Computed values

Ge3Si [P-4m2, no. 115], uniaxially strained by +1% along [001] by GFN1-xTB (tight binding) => mean atomic volume 23.8 A^3/atom
Sr2TaSnO6 [Fm-3m, no. 225] by MACE-MPA-0 (machine-learned potential) => mean atomic volume 13.7 A^3/atom
Ag3CuAl8 [C222, no. 21], (001) in-plane biaxial strain of -1.6% by r²SCAN => mean atomic volume 16.3 A^3/atom
InAl7 [P4/mmm] by PET-OMat-S (machine-learned potential) => mean atomic volume 17.9 A^3/atom
WReSe4 [P-6m2, no. 187] by rev-vdW-DF2 => mean atomic volume 20.4 A^3/atom
LaHg2 [P6/mmm, no. 191], (0001) in-plane biaxial strain of -1% by PET-OMat-S (machine-learned potential) => mean atomic volume 26.9 A^3/atom; vs experiment: unstrained LaHg2 (P6/mmm): volume 25.83 Å³/atom (diffraction)
BaPbSn2O6 [I-42m] by GGA-PBE => mean atomic volume 14.4 A^3/atom
AlAsO4 [I-4] by GGA-PBEsol => mean atomic volume 16.5 A^3/atom; vs experiment: AlAsO4 (P3121): volume 13.66 Å³/atom (diffraction)
delafossite CuInO2 [R-3m] by PBEsol+D3 => mean atomic volume 13.7 A^3/atom; vs experiment: volume 13.60 Å³/atom (diffraction)
LaLu2AlO6 [Pmn21] by GGA-PBEsol => mean atomic volume 13.1 A^3/atom
CsCaI2Br [Pmmm], -1% biaxial strain in the (001) plane by PET-OMat-S (machine-learned potential) => mean atomic volume 43.6 A^3/atom
MgIr2Si [Fm-3m, no. 225] by vdW-DF-cx => mean atomic volume 13.5 A^3/atom
Pt2Pd3Ge2Si3 [P3m1, no. 156], under 5 GPa pressure by r²SCAN => mean atomic volume 16.3 A^3/atom
MoSeTe [P-6m2, no. 187], (0001) in-plane biaxial strain of -0.75% by PBE+D3(BJ) => mean atomic volume 21.6 A^3/atom
Ti3PtSi4 [Pm, no. 6] by GGA-PBEsol => mean atomic volume 14.5 A^3/atom
Sr2PbTiO6 [P4/mmm] by SevenNet-l3i5 (machine-learned potential) => mean atomic volume 13.9 A^3/atom
Sc2InN3 [Immm], at 2 GPa by PET-MAD-S 1.6 (machine-learned potential) => mean atomic volume 11.6 A^3/atom
SrZn2N2 [P2/m, no. 10], uniaxially strained by +0.8% along [100] by r²SCAN => mean atomic volume 14.9 A^3/atom
NbCl5 [I4/m, no. 87] by r²SCAN+D3(BJ)-ATM => mean atomic volume 26.5 A^3/atom; vs experiment: NbCl5 (C2/m): volume 26.79 Å³/atom (diffraction)
Pt2Pd4GeSi2 [Amm2, no. 38], uniaxially strained by -1.6% along [001] by GGA-PBE => mean atomic volume 15.0 A^3/atom
Mn3FeF8 [P2/m, no. 10] by SevenNet-l3i5 (machine-learned potential) => mean atomic volume 13.5 A^3/atom
SnGeO2 [Cm, no. 8] by rev-vdW-DF2 => mean atomic volume 16.6 A^3/atom
ZrTi2N3 [P-3m1], +3% biaxial strain in the (0001) plane by PET-MAD-S 1.6 (machine-learned potential) => mean atomic volume 10.8 A^3/atom
σ-Ni2P2O7 [P2_1/c, no. 14] by PBE+U => mean atomic volume 10.7 A^3/atom; vs experiment: volume 10.42 Å³/atom (diffraction)